Simulation summary

tetragonal magnesium lanthanum indium silicide Mg2LaInSi (space group I4mm); DFT (PBEsol); formation energy: -0.40 eV per atom
monoclinic strontium scandium oxide Sr2Sc2O5 (space group C2/m); N12; calculated smallest direct gap: 3.952 eV
trigonal Ba3SSe2 (space group P-3m1); PBE0; calculated smallest direct gap: 3.717 eV
orthorhombic yttrium scandium indium nitride Y2ScInN4 (space group Pmm2); DFT (r2SCAN); formation energy: -1.52 eV per atom
wurtz-stannite CdCu2SiS4, +1.5% uniaxial strain along [010], other dimensions held; DFT (PBEsol); calculated smallest direct gap: 1.020 eV [expt.: unstrained CdCu2SiS4 (Pmn21): band gap 2.52 eV (powder, UV/Vis/NIR diffuse reflectance)]
KPbSb (space group P63mc); DFT (PBEsol); bulk modulus: 20 GPa
trigonal Bi4Sb2S3 (space group P-3m1); rVV10; formation energy: -0.19 eV per atom
rhombohedral Cd2RbBO3Cl2 (space group R32); DFT (LDA); volume: 23.5 Å³ per atom